HSE12 run on intermetallic Ta3Al, (010) surface slab, about 10 Å thick (on the ordered crystal's own axes) finished: theoretical bandgap = 0.00 eV
HISS run on BiMnO3 (space group Pnma), (100) surface, 5.6 Å film finished: theoretical bandgap = 2.11 eV [measured: bulk BiMnO3 (monoclinic distorted perovskite, C2/c): band gap = 0.9 eV (powder, soft X-ray emission and absorption)]
GW (G0W0@r2SCAN) run on potassium pentaselenide (space group C2/m, No. 12) finished: theoretical bandgap = 1.75 eV
GGA-PBEsol run on Ga3Al2P3Sb2(11-20) (space group R3m, No. 160), 6.1 Å film (remark: doubtful: the gap is so narrow that the bands may be crossed or inverted) finished: theoretical bandgap = 0.13 eV
HSEsol run on intermetallic MgIr4(110) (space group I4/m, No. 87), 12.9 Å film finished: theoretical bandgap = 0.00 eV
HSE06 run on intermetallic AgCuAl4(11-20) (space group P3m1, No. 156), 7.1 Å film finished: theoretical bandgap = 0.00 eV
HSEsol run on In2AlNAs2(100) (space group I-4m2, No. 119), 5.9 Å film finished: theoretical bandgap = 0.57 eV
HISS run on titanium indium nitride Ti2InN (space group R3m, No. 160), (11-20) slab, 6.1 Å film finished: theoretical bandgap = 0.00 eV [measured: bulk Ti2InN (Cr2AlC type, P63/mmc): band gap = 0 eV (a metal, no gap)]
HSE06 run on tin(II) selenide (space group P21/m, No. 11), two-dimensional (2D) nanosheet, 1 layer (remark: doubtful: the cells may differ in a second way, such as a distortion that only some of them made, so their differences needn't come from the stated change) finished: theoretical bandgap = 1.38 eV [measured: SnSe (alpha phase monolayer, staggered black-phosphorus type, Pnma): band gap = 2.12 eV (monolayer, film, 4.2 K, scanning tunneling spectroscopy)]
GGA-PBEsol run on CdAt2 (space group P-3m1, No. 164), two-dimensional (2D) nanosheet, 1 layer finished: theoretical bandgap = 1.89 eV
LDA run on hafnium zirconium titanium nitride HfZrTi2N4 (space group P4mm, No. 99), (110) slab, 4.4 Å film finished: theoretical bandgap = 0.00 eV
rVV10 run on Ti2Sn3S6Se4 (space group C2/m, No. 12), two-dimensional (2D) nanosheet, 2 layers finished: theoretical bandgap = 0.00 eV